First-principles data

CdI2-type Br2Co, on the r2SCAN+U+rVV10 structure by HSE06 (remark: on the structure from r²SCAN+U+rVV10) -> electronic permittivity 4.05
chalcopyrite MgP2Si (space group I-42d), on the r2SCAN structure by G₀W₀@r2SCAN -> calculated least direct gap 2.40 eV; vs lab value: band gap 2.2 eV
α-GaTe by PBE+D3 -> electronic permittivity 11.3; vs lab value: electronic permittivity 6.2
orthorhombic CaO3Zr by HSE06+D3 -> calculated band gap 5.74 eV
Rh2Si (space group Pnma) by HSE06 -> volume 12.9 Å³/atom
monoclinic Cl3Cr by B3LYP (remark: it relaxed far from the starting structure) -> calculated least direct gap 4.21 eV; vs lab value: optical gap 3.1 eV (monoclinic layered, optical transmission)
Ag2I3O11V (space group Pbca) by PBEsol -> volume 13.8 Å³/atom
NaCaB5O6(OH)6·5H2O (space group P-1) by HSE06+D3 -> bulk modulus 41 GPa
orthorhombic Br3CsPb (space group Pnma) by PBE+D3 -> elastic constant C33 19.0 GPa, elastic constant C44 5.4 GPa, elastic constant C66 6.5 GPa
tetragonal O4SrW by r2SCAN+rVV10 (remark: without LO-TO splitting) -> top optical phonon 935 cm-1; vs lab value: highest zone-centre phonon 921 cm⁻¹ (room-temperature Raman scattering)
ISbSe (space group Pnma), on the r2SCAN+rVV10 structure by G₀W₀@HSE06 -> calculated band gap 2.29 eV; vs lab value: band gap 1.71 eV
rock-salt SmS (space group Fm-3m), 4f electrons in the valence by BLYP -> spin moment of Sm 5.69 μB